Computed values

r²SCAN predicts that HfN2Nb [P-6m2] (fixed HfZrN2 cell) (remark: doubtful) has a mean Fermi velocity ⟨vF⟩ of 4.191 10⁵ m/s. r²SCAN predicts that NbO6Sr2W [P4/m] has a unit-cell edge length a of 5.674 Å, a unit-cell parameter c of 4.012 Å, a density ρ of 7.046 g/cc, an average nearest-neighbor distance ⟨dNN⟩ of 2.157 Å, a distance from oxygen to the closest atom in its first coordination shell of 2.000 Å and a longest O–neighbour distance in the first coordination sphere of 2.016 Å. PBEsol gives MgTa2O6 [P42/mnm] (at 16 GPa) a unit-cell edge length a of 4.601 Å, a unit-cell parameter c of 9.023 Å, a density ρ of 8.383 g/cc, an average nearest-neighbor distance ⟨dNN⟩ of 1.958 Å, a distance from tantalum to the closest atom in its first coordination shell of 1.949 Å and a longest Ta–neighbour distance in the first coordination sphere of 1.970 Å. In experiments on MgTa2O6 (tri-rutile, P42/mnm) at ambient pressure, a = 4.719, c = 9.2 Å (powder, diffraction). optB88-vdW gives Ga2SeS [P-6m2] (-1% uniaxial strain along [1-100]) a me* of 0.15 m_0. PBEsol gives Al6AsP5 [P3m1] (fixed Ga6P5As cell) (remark: without LO-TO splitting) a highest optical phonon frequency at Γ of 479 cm⁻¹. PBE+D3(BJ) predicts that SSe3Sn2 [P3m1] (under biaxial strain of +1% in the (0001) plane) has a calculated band gap of 0.45 eV. PBE gives CdGe2MgO6 [R3] a ΔEf of -1.77 eV atom⁻¹. PBEsol predicts that Al4As2PSb [Pm] (under biaxial strain of -2% in the (001) plane) has a ΔE vs. the undeformed cell of 9.285 meV per atom and a half-trace of the in-plane stress tensor (compression negative) of -3.164 GPa. LDA gives FeO3Sb [R3m] a calculated band gap of 0.00 eV. PBEsol predicts that RuWO5 [Amm2] has an average volume per atom of 12.8 Å3/atom. PBEsol predicts that AlLi2Zn [Fm-3m] has an average volume per atom of 14.4 Å3/atom. r²SCAN predicts that Hf2S3Se [P3m1] has a calculated band gap of 0.15 eV.